First-principles data

* CaNi2AlSi [I-4m2]: hybrid DFT (HSE06) density of states within about 0.2 eV of the Fermi level 0.383 states/eV per atom
* stannite Cu2CdSnSe4, -2% uniaxial strain along [100]: vdW-DF volume 27.7 Å³/atom; vs experimental value: unstrained Cu2CdSnSe4 (I-42m): volume 24.26 Å³/atom (diffraction)
* NaMg2AlSeS3 [Cm]: DFT (PBEsol) mean electron effective mass 0.25 m_e
* GaBiV2O8 [P-1]: hybrid DFT (HSE06) calculated band gap 3.08 eV
* Zr6CSn [R-3]: hybrid DFT (HSE06) bulk modulus 114 GPa
* LiTmS2 [R-3m]: DFT (PBEsol) volume 19.0 Å³/atom
* infinite-layer LaNiO2, +2.4% uniaxial strain along [001]: hybrid DFT (HSE06) volume 13.4 Å³/atom
* Hf3ZrS5Se3 [P3m1]: PET-OMAD-S+D3(BJ) (machine-learned potential) elastic constant C44 21.93 GPa, Poisson's ratio (Hill average) 0.213
* MnCo2In3 [P4/mmm]: DFT (r2SCAN) density 8.880 g/cm³, mean distance to the nearest neighbour 2.726 Å, lattice constant a 3.113 Å, lattice constant c 9.982 Å, mean distance from the In site to its first shell of neighbours 2.865 Å
* Li5NBr2 [Immm], +1.5% biaxial strain in the (001) plane: hybrid DFT (HSE06) volume 17.5 Å³/atom
* PtSeS [P2/m], P2/m order with 58% unlike pairs: rev-vdW-DF2 volume 20.4 Å³/atom
* Sc6WO12 [R-3], at 1.5 GPa: DFT (PBEsol) hole mass (harmonic mean over directions) 1.112 m_e
* RbCaVI2Cl4 [C2], spins ferromagnetic: DFT (PBEsol) volume 33.2 Å³/atom
* In4NP2As [P-4m2], Pmm2 order with 57% unlike pairs: hybrid DFT (HSE06) (remark: doubtful: it includes the strain energy of another functional's geometry) energy relative to the Pmm2 order with 29% unlike pairs -4.331 meV/atom
* La4RuZn3 [Pmm2]: DFT (PBEsol) lowest optical phonon at the zone centre (negative if imaginary) 19.82 cm⁻¹
* Ni9GeSb2 [P4/mmm]: DFT (PBEsol) density of states within about 0.4 eV of the Fermi level 0.695 states/eV per atom, shear modulus (Hill average) 81.14 GPa, Young's modulus (Hill average) 214.5 GPa, elastic constant C11 292.6 GPa, elastic constant C12 154.3 GPa, elastic constant C13 156.1 GPa